InScN2 (space group P3m1)
functional: DFT (LDA)
calculated Eg (direct): 1.597 eV

ordered InP0.125As0.875 (space group #6)
functional: PET-OMAD-S (machine-learned potential)
ΘD (elastic): 240.8 K

cubic KNbO3
functional: DFT-PBEsol
highest Γ-point phonon frequency of the simulation cell: 879.3 1/cm

GeSb2Se2Te2, isolated sheet, ΔL/L0 = +2% along the in-plane direction orthogonal to a shortest lattice vector, other dimensions clamped
functional: DFT (r2SCAN)
electron effective mass: 0.16 m0

Rb2P3 (space group #69), with the lattice vectors of Rb2As3
functional: DFT-PBE
compression modulus: 7 GPa

ZrW2MoN4 (space group P2/m), -0.8% uniaxial strain along [100]
functional: DFT-PBEsol
unit-cell parameter a: 4.948 Å
cell length b: 2.894 Å
cell length c: 5.773 Å
mass density: 12.27 g cm⁻³
mean nearest-neighbour distance: 2.169 Å
shortest Zr nearest-neighbour distance: 2.249 Å

Au3Ag3Sn2 (space group #187)
functional: DFT-PBE
E_form: -0.05 eV atom⁻¹

VHf (space group #221)
functional: SCAN
remark: not the ground state
net spin moment: 1.42 μB/atom

NaSbSe2 (space group #166), with the lattice vectors of NaAsSe2
functional: HSE06@PBE
calculated energy gap: 1.22 eV
experiment: unstrained NaSbSe2 (Fm-3m): band gap 1.3 eV (298 K, approximate)

ordered W0.75Mo0.25Se2 (space group #44), biaxially strained by +2% in the (010) plane
functional: PET-MAD-S 1.6+D3(BJ) (machine-learned potential)
atomic volume: 21.5 Å³ per atom

MnNi2Si (space group P42/mmc)
functional: DFT-PBEsol
remark: not the ground state
mass density: 7.433 g cm⁻³
mean nearest-neighbour distance: 2.397 Å
unit-cell parameter a: 5.870 Å
cell length c: 5.198 Å

1T-TiSe2, biaxially strained by +1.6% in the (0001) plane
functional: r2SCAN+rVV10
atomic volume: 22.5 Å³ per atom
experiment: unstrained TiSe2 (P-3m1): volume 21.80 Å³/atom (diffraction)

BaSr2Ti3O9 (space group P4/mmm)
functional: PET-OMat-S (machine-learned potential)
atomic volume: 12.5 Å³ per atom

SiO2 (space group #141)
functional: SevenNet-0 (machine-learned potential)
remark: without LO-TO splitting
highest-frequency Γ mode without LO–TO splitting: 882 1/cm
experiment: SiO2 (rutile (stishovite), P42/mnm): highest zone-centre phonon 967 cm⁻¹ (Raman scattering)

AlN (space group P63/mmc)
functional: r2SCAN+D3(BJ)
compression modulus: 268 GPa
experiment: AlN (hexagonal, P63mc): bulk modulus 207.9 GPa

ZnTe, sheet
functional: DFT-PBE
EA: 4.40 eV